Computed values

## SnAl5Ba5 (P-6m2)
r²SCAN results
cell length a: 6.064 Å
lattice parameter c: 11.25 Å
experiment: a = 6.051, c = 11.09 Å (diffraction)

## AgCsPSe3 (P2_1/c)
r²SCAN results
cell length a: 6.864 Å
unit-cell parameter b: 12.66 Å
lattice parameter c: 10.44 Å
conventional unit cell angle β: 125.0 degrees
experiment: a = 6.807, b = 12.517 Å (single crystal, 296 K, single-crystal X-ray diffraction, on the paper's own axes)

## Al5In3PAs7 (Pm)
r²SCAN results
cell length a: 7.115 Å
unit-cell parameter b: 4.109 Å
lattice parameter c: 13.61 Å

## ScSe2, point defect Ti_Sc in a sheet, 1 of 12 replaced
HSE06 results
cell length a: 3.853 Å
unit-cell parameter b: 7.051 Å
thickness excluding van der Waals radii: 3.411 Å
average nearest-neighbor distance at the 6-coordinate dopant site: 2.574 Å
relative change in area per atom: -1.180 %

## ZrSc4 (C2/m)
r²SCAN results
cell length a: 10.30 Å
unit-cell parameter b: 4.592 Å
lattice parameter c: 7.286 Å

## IrLaGe2Si (I4mm)
r²SCAN results
cell length a: 4.413 Å
lattice parameter c: 9.938 Å
crystallographic density Dx: 8.656 g/cm^3
mean NN distance: 2.560 Å
smallest interatomic separation: 2.316 Å

## Sn2Al2Ba (P4/nmm)
r²SCAN results
cell length a: 5.112 Å
lattice parameter c: 10.56 Å

## Ni5Co6Ir (Cmmm), point defect Cu_Co (next to 4 Co, 2 Ir and 6 Ni), 1 of 18 replaced
r²SCAN results
cell length a: 3.559 Å
unit-cell parameter b: 10.38 Å
lattice parameter c: 7.194 Å
average nearest-neighbor distance at the 12-coordinate dopant site: 2.533 Å
relative change in volume per atom: 0.191 %

## GaCu3Mg2 (P6_3/mmc), point defect Sn_Ga, 1 of 6 replaced
r²SCAN results
cell length a: 5.053 Å
lattice parameter c: 8.010 Å
average nearest-neighbor distance at the 6-coordinate dopant site: 2.595 Å
relative change in volume per atom: 1.746 %

## GeSiN2O (Pmm2)
HSE06 results
cell length a: 2.978 Å
unit-cell parameter b: 9.048 Å
lattice parameter c: 4.800 Å

## Ga2InP2Sb (Imm2)
r²SCAN results
cell length a: 4.088 Å
unit-cell parameter b: 4.127 Å
lattice parameter c: 17.57 Å
crystallographic density Dx: 4.908 g/cm^3
mean NN distance: 2.470 Å
smallest interatomic separation: 2.413 Å

## Pt2V2S3Se5 (Cm), point defect P_S (site 2 of 3), 1 of 6 replaced
r2SCAN+D3(BJ) results
cell length a: 23.64 Å
unit-cell parameter b: 3.527 Å
lattice parameter c: 5.845 Å
average nearest-neighbor distance at the 3-coordinate dopant site: 2.383 Å
relative change in volume per atom: -1.192 %

## Sc4GeCBi (P2_1/m)
r²SCAN results
cell length a: 6.248 Å
unit-cell parameter b: 6.262 Å
lattice parameter c: 7.942 Å

## trirutile VTa2O6, point defect Mn_V, 1 of 4 replaced
r²SCAN results
remark: not the ground state
cell length a: 4.772 Å
lattice parameter c: 9.155 Å
average nearest-neighbor distance at the 6-coordinate dopant site: 2.149 Å
relative change in volume per atom: 0.498 %

## TiAg3NaTe4 (P-43m), point defect Mn_Ag, 1 of 12 replaced
r²SCAN results
cell length a: 6.585 Å
average nearest-neighbor distance at the 4-coordinate dopant site: 2.716 Å
relative change in volume per atom: -0.139 %

## Al2In2NAs3 (P-4m2)
r²SCAN results
cell length a: 3.976 Å
lattice parameter c: 11.15 Å
crystallographic density Dx: 4.919 g/cm^3
mean NN distance: 2.371 Å
average distance between N and its 4 nearest neighbours: 2.263 Å